## TiSi2O6 [C2]
PBE0 results
computed energy band gap: 6.67 eV

## Ge$_{4}$Ni$_{3}$Pd [#6]
PBEsol results
heat of formation: -0.39 eV per atom

## beta-lutetium pyrosilicate
revPBE results
computed E$_{g}$ (direct): 4.966 eV
experimental value: optical gap = 7.15 eV (10 K, exciton peak in synchrotron VUV luminescence excitation)

## cubic perovskite strontium ferrate(IV), ferromagnetic configuration
revTPSS results
remark: doubtful: it includes the strain energy of another functional's geometry
heat of formation: -2.03 eV per atom

## TiWO5 [I4mm], at 20 GPa
PBE results
lattice parameter along the a axis: 5.156 Å
length of lattice vector c: 7.757 Å
crystal density: 5.021 g cm⁻³
average nearest-neighbor distance: 1.803 Å
d$_{max}$ from O to its first coordination shell: 1.842 Å
volume change: -17.14 %

## BaCrSb2 [I4/mmm], at 2 GPa
LAK results
density of electronic states g(E) within roughly 0.2 eV on either side of the Fermi level: 0.621 states/eV per atom
largest single-site spin moment (m$_{max}$): 3.676 μ_B

## C$_{5}$Nb$_{2}$V$_{2}$W [#166]
PBEsol results
density of electronic states g(E) within roughly 0.2 eV on either side of the Fermi level: 0.514 states/eV per atom

## Al2S3 [R-3c]
PBE results
remark: without LO-TO splitting
ω$_{max}$(Γ): 394 1/cm

## BST50 [#160]
GW (G0W0@PBEsol) results
computed E$_{g}$ (direct): 3.712 eV
experimental value: BaSrTi2O6 (alloy, Pm-3m): smallest direct gap = 3.96 eV (film, optical transmittance)

## IrNa$_{4}$O$_{6}$Ru [#5], +1.5% [100] uniaxial strain
MACE-MPA-0+D3(BJ) (machine-learned potential) results
volume: 11.4 A^3/atom

## Hf$_{2}$NbO$_{8}$W [#8]
r2SCAN results
crystal density: 8.114 g cm⁻³
average nearest-neighbor distance: 1.992 Å
lattice parameter along the a axis: 10.50 Å
b-axis lattice constant: 4.088 Å
length of lattice vector c: 7.810 Å
cell angle beta (conventional cell): 111.6 degrees

## GaGe$_{2}$ScTe$_{5}$ [#156]
rev-vdW-DF2 results
crystal density: 5.948 g cm⁻³
average nearest-neighbor distance: 2.849 Å
lattice parameter along the a axis: 4.120 Å
length of lattice vector c: 17.05 Å
mean bond length between the Ga site and its 6 nearest neighbours: 2.959 Å